Calculated properties

Compound & Symmetry & System & Method & Remark & Result & observed \\
\hline
HfMoCN & P3m1 & -3.6% biaxial strain in the (0001) plane, other dimensions held & DFT-r2SCAN & - & density of states within about 0.2 eV of the Fermi energy 0.745 states/eV per atom; Fermi-surface average of vF 3.085 10⁵ m/s; strain energy 50.12 meV atom⁻¹; mean in-plane normal stress in the tension-positive convention -19.78 GPa & - \\
CdHgSeTe & Pmm2 & -3% biaxial strain in the (001) plane, other dimensions held & revPBE+D3(BJ) & - & strain energy 18.48 meV atom⁻¹; mean in-plane normal stress in the tension-positive convention -3.345 GPa & - \\
ZnCdS2 & No. 156 & +2% axial strain in the [0001] direction & HSEsol & - & calculated bandgap 2.23 eV & - \\
vanadium(IV) oxide & - & nanosheet, in the unit cell of WO2 & PBE+U & - & density of states within about 0.2 eV of the Fermi energy 0.100 states/eV per atom; spin polarization near the Fermi level 99.99 %; largest on-site spin moment 1.102 Bohr magnetons & - \\
SnGe & No. 119 & - & DFT-PBEsol & - & density of states within about 0.2 eV of the Fermi energy 0.430 states/eV per atom; Fermi-surface average of vF 12.36 10⁵ m/s & - \\
Mn2GdSb2 & No. 164 & - & MACE-MPA-0 (machine-learned potential) & - & VRH shear modulus G 17.27 GPa; modulus of elasticity (Hill average) 46.21 GPa; second-order elastic constant C11 69.58 GPa; second-order elastic constant C12 28.10 GPa; second-order elastic constant C13 36.41 GPa; second-order elastic constant C33 94.87 GPa & - \\
wurtzite gallium mononitride & - & - & DFT-r2SCAN & without LO-TO splitting & maximum zone-center phonon frequency (no LO-TO splitting) 697 cm^-1 & highest zone-centre phonon 692 cm⁻¹ (300 K, inelastic x-ray scattering) \\
InAg2Mg & No. 225 & -1.5% axial strain in the [111] direction & DFT-PBE & - & strain energy 1.752 meV atom⁻¹; uniaxial tensile stress (negative in compression) -1.937 GPa & - \\
C7Si & No. 156 & - & DFT-r2SCAN & - & VRH shear modulus G 355.7 GPa; modulus of elasticity (Hill average) 796.2 GPa; second-order elastic constant C11 832.9 GPa; second-order elastic constant C12 95.19 GPa; second-order elastic constant C13 65.52 GPa & - \\
BeZrSi & No. 194 & (10-10)-plane biaxial strain: -0.75% & CHGNet 0.3.0 (machine-learned potential) & without LO-TO splitting & maximum zone-center phonon frequency (no LO-TO splitting) 492 cm^-1 & - \\
AgTe & No. 216 & - & MS2 & - & atomic volume 29.6 A^3/atom & AgTe (Pnma): volume 25.74 Å³/atom (diffraction) \\
Ti2PbBaO6 & No. 25 & - & DFT-PBEsol & - & atomic volume 12.7 A^3/atom & - \\
InS & - & sheet & DFT (LDA) & - & valence band maximum below the vacuum level 5.92 eV & - \\
PtMg2Li & No. 225 & - & DFT-PBEsol & - & enthalpy of formation -0.60 eV atom⁻¹ & - \\
Ni8PtFe3 & No. 47 & (100) biaxial strain, ε∥ = +3%, ε⊥ = 0 & DFT-PBEsol & - & total magnetic moment per atom 1.19 μB per atom & - \\
InGe2N & No. 194 & - & DFT-PBE & - & atomic volume 17.6 A^3/atom & - \\